Simulation summary

InGa2Al2As5 (I-4m2); GFN1-xTB (tight binding) (remark: without LO-TO splitting); highest optical phonon frequency at Γ: 340 cm⁻¹
InTe (P-6m2); rVV10; atomic volume: 37 Å3/atom [measured: InTe (Fm-3m): volume = 29.22 Å³/atom (diffraction)]
Lu3ZrO (Pm-3m); DFT (LDA) (remark: without LO-TO splitting); highest optical phonon frequency at Γ: 358 cm⁻¹
VFePt2 (P4/mmm); DFT (r2SCAN) (remark: doubtful; without LO-TO splitting); highest optical phonon frequency at Γ: 235 cm⁻¹
Li2HfCl6 (R-3); r2SCAN+D3(BJ); softest optical mode frequency at q = 0 (negative if unstable): 90.81 cm⁻¹
LiBiSSe (R3m); DFT (PBEsol) (remark: doubtful); static relative permittivity: 71
InAl4P3As2 (Imm2), -2.4% biaxial strain in the (001) plane; SevenNet-l3i5 (machine-learned potential); atomic volume: 22 Å3/atom
Be6S5O (P31m); rVV10; K0: 104 GPa